Calculated properties

With DD-RSH-CAM with spin-orbit coupling, we obtain for Ra5Ga6O14 [Cmc21] a theoretical difference between the lowest direct and fundamental band gaps (E_dir − Eg) in DD-RSH-CAM of 0.13 eV. Calculations on Tl2ZrTe3 [P21/m] with the study of doping limits (r²SCAN, against HSE06's band edges) yield an n-type Fermi-level limit below EC of -0.20 eV and a p-type pinning energy relative to the VBM of -0.81 eV. With r²SCAN, we obtain for CaTiN2 [P4/nmm] a total magnetic moment per atom of 0.00 μ_B/atom. With r²SCAN+rVV10, we obtain for the point defect C_i in RbIr2Sb2 [I4/mmm] a ΔV_rel(C_i) of 17.3 Å3 and a change in total magnetization of the cell upon insertion of one C atom of 0.00 Bohr magnetons. Calculations on Rb2Pt(CN)4 [Imma] with r²SCAN+rVV10 yield a bulk modulus B0 of 22 GPa. Calculations on ScCoGe [Pnma] with r²SCAN yield an E_form of -0.69 eV/atom. With r²SCAN, we obtain for NiCu15 [P-6m2] a rigidity modulus of 54 GPa and a tensile modulus of 145 GPa. With G0W0 with spin-orbit coupling, we obtain for ScInS3 [Cmc21] a theoretical VBM–CBM gap of 3.31 eV. With r²SCAN+rVV10, we obtain for La4O [Pm-3m] an E_form of -1.23 eV/atom. With an independent-particle absorption spectrum (r²SCAN, shifted to HSE06's gap), we obtain for Mg2Mn2Ta2O9 [P-3c1] (gap: HSE06, wavelength: 589, thickness: 500) a theoretical optical absorption edge minus bandgap of 0.27 eV, a refractive index n (λ = 589 nm) of 2.05 and a birefringence value (Δn) at λ = 589 nm of 0.061. In experiments on LaAg (Pm-3m), the volume is 26.58 Å³/atom (diffraction). With r²SCAN, we obtain for LaAg [Pnma] an average volume per atom of 28.6 Å^3/atom. With DD-r²SCANH, we obtain for tialite (Al2TiO5) a theoretical VBM–CBM gap of 5.93 eV. With r²SCAN+rVV10, we obtain for FeGa15Si8Te8 [C2] a total magnetic moment per atom of 0.00 μ_B/atom. With r²SCAN, we obtain for Co6Al19 [C2/m] a bulk modulus B0 of 129 GPa. Calculations on a dilute Pd solute in alpha-Ta5Si3 [I4/mcm] with r²SCAN yield a Pd solution energy E_sol of 0.09 eV, a ΔH_sol(Pd) at saturation of 0.91 eV and a relaxation volume of the Pd solute of -1.8 Å3. With r²SCAN+U+V (U and V by linear response), we obtain for CuCdF4 [I4/mcm] (element: Cu) a r2SCAN+U+V max. site moment of 0.81 Bohr magnetons. Calculations on Rb2W(O2)4 [P21/c] with r²SCAN+rVV10 yield an average volume per atom of 15.5 Å^3/atom. Calculations on the (100) surface of Sr4Hg3Sb [I4/mmm] with r²SCAN yield a work function φ of 2.88 eV. With r²SCAN, we obtain for W3Fe2Si3 [P63/mcm] (remark: the magnetic order is undecided) a largest atom-resolved magnetic moment of 2.20 Bohr magnetons, a volume magnetization μ0M of 0.48 T, a Fermi-level spin polarization magnitude of 59 % and an energy of the lowest non-ferromagnetic order relative to the ferromagnetic state of 2 meV per magnetic atom. Calculations on Ti8GeSi7 [P-1] with r²SCAN yield a rigidity modulus of 102 GPa and a tensile modulus of 250 GPa. Calculations on CsDyZnTe3 [Cmcm] with r²SCAN yield an E_form of -1.32 eV/atom. Calculations on La3Ga4Ge4 [P2/m] with r²SCAN+rVV10 yield a rigidity modulus of 53 GPa and a tensile modulus of 127 GPa. Calculations on a (100)-oriented AgC6F5 surface [Cmcm] with r²SCAN+rVV10 yield an ionization potential of 6.60 eV. With r²SCAN+U, we obtain for PbMg24Zn4Ni3O32 [I4/mmm] a theoretical VBM–CBM gap of 1.89 eV. Calculations on LaPd2Al3 [P6/mmm] with r²SCAN yield a ρ_calc of 6.44 g/cm³, an E_compound − E_competing phases of -41 meV/atom, an E_coh of 4.70 eV/atom and a density of states at the Fermi level of 0.42 per eV per atom. With r²SCAN+U, we obtain for Zn4Fe4Rh3TiO16 [P-1] an E_form of -1.69 eV/atom. Calculations on YCoW2O8 [P1] with r²SCAN+U yield a bulk modulus B0 of 126 GPa. With r²SCAN+rVV10, we obtain for Ba6Bi3O2 [I4/mmm] an E_form of -1.77 eV/atom. Calculations on a (311)-oriented Ti6PdGaN2 surface [Fm-3m] with r²SCAN yield a surface energy γ of 2.31 J/m^2. Calculations on GdPdZn [P-62m] with r²SCAN+rVV10 yield a surface energy of the most stable facet and termination of 1.39 J/m^2. Calculations on Li4CrO5 [C2/c] with r²SCAN yield a total magnetic moment per atom of 0.00 μ_B/atom. Calculations on Cd2Si2AsP3 [C2] with r²SCANh yield a theoretical direct band gap of 1.99 eV, a ρ_calc of 4.28 g/cm³ and an E_compound − E_competing phases of 3 meV/atom.